When the neutral aluminum vacancy in AlIn2N2As [Imm2] (30 atoms per supercell, pure elements as reference) is calculated with r2SCAN+SOC (remark: doubtful: it includes the strain energy of another functional's geometry), the formation energy is 4.6 eV.
We ran LDA on a neutral indium-on-calcium antisite in Ca3CoIn3Sn2 intermetallic [P-62m] (27 atoms/cell) and found that its density of states within about 0.4 eV of the Fermi level is 0.432 states/eV per atom.
We ran PBEsol+DMFT on V4SiSb2 [I4/mcm] and found that its computed band gap is 0.0 eV.
We ran TASK on a 2D slab of TaO2I [Cmcm] (layer count 1) and found that its hole mass (harmonic mean over directions) is 0.661 m_e.
When the neutral hydrogen interstitial in WMo2AlN4 (tungsten molybdenum aluminum nitride) [P3m1] (32 atoms per supercell, pure elements as reference) is calculated with r2SCAN, the formation energy is -0.5 eV.
When Sr3IrO6 (strontium iridium oxide) [C2/m] is calculated with r2SCAN, the volume is 15 Å³ per atom.
We ran PBEsol on AuK5O2Te [P4/mmm] and found that its formation energy is -1.1 eV per atom.
When a 2D slab of ZrReS4 (zirconium rhenium sulfide) [C2/m] (2 monolayers) is calculated with HSE06, the computed smallest direct gap is 0.391 eV.
We ran HSE06 on FeCoPdNi intermetallic [P4mm] and found that its magnetic moment is 1.6 μB per atom. In the lab, FeCoPdNi (alloy, Fm-3m) shows a saturation moment per atom of 1.453 μB (50 K, isothermal magnetization).
We ran WC on the (11-20) surface of Ba2AuN [R-3m] (10.0 Å film) (remark: doubtful: it includes the strain energy of another functional's geometry) and found that its surface energy is 0.7 J/m².
When the (110) facet of SrTl intermetallic [Pm-3m] (11.4 Å thick) is calculated with HSE06, the work function is 2.9 eV.
When the neutral boron interstitial in MgZr3N (magnesium zirconium nitride) [Pmmm] (30 atoms/cell) is calculated with rev-vdW-DF2, the density of states within about 0.4 eV of the Fermi level is 0.570 states/eV per atom.